Calculated properties

formula & space group & case & theory & remark & result & experiment \\
\hline
TlNiSb2 & P-4m2 & - & vdW-DF-cx & - & mean density of states in a window of roughly ±0.2 eV centred on E_F 0.440 states/eV per atom; average electron speed at the Fermi level 4.479 10⁵ m/s & - \\
hexagonal NbMo2ReS8 & P-6m2 & -1.5% (0001) biaxial strain & PBE+D3(BJ) & - & mean density of states in a window of roughly ±0.4 eV centred on E_F 0.399 states/eV per atom; near-E_F spin polarization 10.39 %; largest local magnetic moment (spin contribution) 0.392 Bohr magnetons; strain energy E_s 5.954 meV/atom; mean in-plane normal stress in the tension-positive convention -3.290 GPa & - \\
monoclinic TiSiO4 (titanium orthosilicate) & P2 & - & rigid-ion Morse (force field) & - & average volume per atom 15.5 Å³/atom & - \\
A15 vanadium-gallium & - & - & DFT (PBEsol) & - & average volume per atom 13.2 Å³/atom & - \\
α-PbO2-type SnO2 & Pbcn & - & DFT (PBE) & - & average volume per atom 12.3 Å³/atom & SnO2 (P42/mnm): volume = 11.92 Å³/atom (diffraction) \\
B2 rhodium aluminide & Pm-3m & - & DFT (PBE) & - & average electron speed at the Fermi level 5.114 10⁵ m/s & - \\
Li3Cr3FeO8 & P-1 & - & PBE+U & - & formation energy per atom -2.20 eV/atom & - \\
TiNbSi4 & F222 & -1.2% biaxial strain in the (010) plane & PET-OMat-S (machine-learned potential) & - & average volume per atom 14.2 Å³/atom & - \\
orthorhombic Sr2RhO2S2 & Imm2 & uniaxial [001] strain of +0.75% & DFT (PBE) & - & mean density of states in a window of roughly ±0.2 eV centred on E_F 0.438 states/eV per atom; near-E_F spin polarization -54.48 %; largest local magnetic moment (spin contribution) 0.386 Bohr magnetons; strain energy E_s 0.341 meV/atom; longitudinal stress in uniaxial tension (+) or compression (−) 0.914 GPa & - \\
trigonal AlBP2 & P-3m1 & - & optB88-vdW & - & mean density of states in a window of roughly ±0.2 eV centred on E_F 0.320 states/eV per atom & - \\
orthorhombic ScPb2TaO6 & Amm2 & +3.6% (010) biaxial strain & SevenNet-l3i5 (machine-learned potential) & without LO-TO splitting & highest-frequency Γ mode without LO–TO splitting 655 cm-1 & unstrained ScPb2TaO6 (Fm-3m): highest zone-centre phonon = 823 cm⁻¹ (single crystal, Raman scattering) \\
rhombohedral TaVC2 & R-3m & - & DFT-LDA & - & formation energy per atom -0.57 eV/atom & - \\
tetragonal KScHf2O6 & P4/mmm & - & DFT (PBE) & - & conduction-band effective mass 0.95 m₀ & - \\
Zr2TlC & P63/mmc & - & revTPSS & doubtful: it includes the strain energy of another functional's geometry & formation energy per atom -0.78 eV/atom & - \\
triclinic Ga2ScAlO6 & P1 & +1% (100) biaxial strain & DFT (r2SCAN) & - & calculated VBM–CBM gap 3.74 eV & - \\
CdHgO2 & P4/mmm & +1.5% uniaxial strain along [100] & SevenNet-l3i5 (machine-learned potential) & - & average volume per atom 14.4 Å³/atom & unstrained CdHgO2 (C2/m): volume = 15.04 Å³/atom (diffraction) \\